| Compound | Symmetry | System | Theory | Remark | Result | experimental value |
|---|---|---|---|---|---|---|
| K$_2$Ca$_2$IBr$_5$ | Amm2, no. 38 | - | r²SCAN | - | volume 34 Å³ per atom | - |
| CdHg2ZnTe4 | P-4m2 | +1% biaxial strain in the (110) plane | PET-OMat-S (machine-learned potential) | - | lowest optical phonon at the zone centre (negative if imaginary) 23.77 cm⁻¹ | - |
| In2SbSe | P4/mmm | - | PET-OMAD-S (machine-learned potential) | - | volume 26 Å³ per atom | - |
| TiW2C2 | Immm | - | r2SCAN+D3(BJ) | - | formation energy -0.4 eV per atom | - |
| RbMg$_4$Sb$_3$ | R$\bar{3}$m, no. 166 | - | GGA-PBEsol | doubtful | mean electronic relative permittivity 9.117; mean lattice thermal conductivity at 300 K 2.189 W/(m K); lattice thermal conductivity across the c axis at 300 K 2.442 W/(m K); lattice thermal conductivity along the c axis at 300 K 1.682 W/(m K); mean lattice thermal conductivity at 300 K with a single isotope of each element 2.207 W/(m K); long-wavelength refractive index (mean over directions) 3.019 | - |
| BaYS$_2$F | P4/mmm, no. 123 | - | GGA-PBEsol | - | bulk modulus 68 GPa | - |
| Sr$_2$Hf$_2$ZrO$_8$ | C2/m, no. 12 | - | r²SCAN | - | volume 15 Å³ per atom | - |
| K$_2$TlAsI$_6$ | R3, no. 146 | - | r²SCAN | - | formation energy -1.0 eV per atom | - |
| TiCu$_2$Ga | P4/mmm, no. 123 | - | r2SCAN+SOC | - | formation energy -0.2 eV per atom | - |
| NiNb2O6 | C2/m | - | HSE06 | without LO-TO splitting | highest zone-center phonon frequency 888 cm⁻¹ | NiNb2O6 (columbite, orthorhombic, Pbcn): highest zone-centre phonon = 882 cm⁻¹ (powder, 300 K, micro-Raman) |
| AuCuGa$_2$O$_4$ | P$\bar{6}$m2, no. 187 | at a pressure of 4 GPa | HSE06 | - | lowest optical phonon at the zone centre (negative if imaginary) 47.65 cm⁻¹ | - |
| Rb$_2$In$_4$IClBr$_4$ | Cmmm, no. 65 | - | r²SCAN | - | density 3.953 g/cm³; mean distance to the nearest neighbour 3.280 Å; lattice constant a 6.804 Å; lattice constant b 20.19 Å; lattice constant c 6.804 Å; mean distance from Cl to its 6 nearest neighbours 3.366 Å | - |